First-principles data

Crystal & Symmetry & System & expt. & Theory & Remark & Result \\
\hline
Pt3S2Se4 & C2/m, No. 12 & C2/m order with 50% unlike pairs & - & PBE+D3(BJ) & - & lattice constant a 11.53 Å; lattice constant b 3.701 Å; lattice constant c 8.032 Å; density 9.366 g/cm³; mean distance to the nearest neighbour 2.457 Å; β of the conventional cell 93.18 ° \\
ZnGeN2 (zinc germanium dinitride) & R3m, No. 160 & -0.8% biaxial strain in the (0001) plane & - & LDA & - & strain normal to the (0001) plane 0.446 % \\
Al4SbN3 & Cm, No. 8 & - & - & GGA-PBEsol & - & density of states within about 0.2 eV of the Fermi level 0.246 states/eV per atom \\
CaSrAl7Ge & P4mm, No. 99 & - & - & GGA-PBE & doubtful & density of states within about 0.2 eV of the Fermi level 0.351 states/eV per atom \\
Cu2ZnO4 & I41/a, No. 88 & +1% biaxial strain in the (110) plane & - & PET-OMAD-S (machine-learned potential) & - & volume 10 Å³/atom \\
FeCl2 (iron dichloride) & C2/m, No. 12 & - & FeCl2 (hexagonal, R-3m): ordered moment = 4.4 μB (for Fe, neutron diffraction) & HSEsol & not the ground state & largest spin moment on one atom 3.612 μB \\
SrCaRuO4 & I4mm & - & - & GGA-PBEsol & - & volume 13 Å³/atom \\
Ga4AlP2As3 & R3m, No. 160 & -0.5% biaxial strain in the (0001) plane & - & GFN1-xTB (tight binding) & - & energy relative to the unstrained cell 0.470 meV/atom; mean in-plane stress, positive in tension -0.679 GPa \\
Cr3Al2B & P4132, No. 213 & - & - & GGA-PBE & - & lattice constant a 6.544 Å \\
cubic perovskite strontium titanium trioxide & - & - & volume = 11.91 Å³/atom (diffraction) & PBE+U & - & volume 12 Å³/atom \\
Sr2TiN2I2 & I4/mmm & - & - & GGA-PBEsol & - & formation energy -1.5 eV/atom \\
TiTaCSi & R3m, No. 160 & - & - & MACE-MPA-0 (machine-learned potential) & - & elastic constant C44 54.03 GPa; Poisson's ratio (Hill average) 0.337; longitudinal speed of sound in a polycrystal 5.462 km/s; transverse speed of sound in a polycrystal 2.707 km/s; elastic Debye temperature 379.6 K \\
defect chalcopyrite CdIn2Se4 & I-4 & - & - & LDA & doubtful: it includes the strain energy of another functional's geometry & formation energy -0.5 eV/atom \\
Ca2NI & R-3m, No. 166 & -3% uniaxial strain along [11-20] & - & HSE06@PBE & - & theoretical band gap 3.3 eV \\
MoSiC2 & P3m1 & - & - & LAK & - & density of states within about 0.2 eV of the Fermi level 0.447 states/eV per atom \\
GaAl2P2N & Imm2, No. 44 & - & - & GGA-PBEsol & - & density 3.306 g/cm³; mean distance to the nearest neighbour 2.165 Å; lattice constant a 3.614 Å; lattice constant b 3.663 Å; lattice constant c 15.15 Å; mean distance from the N site to its 4 nearest neighbours 2.041 Å \\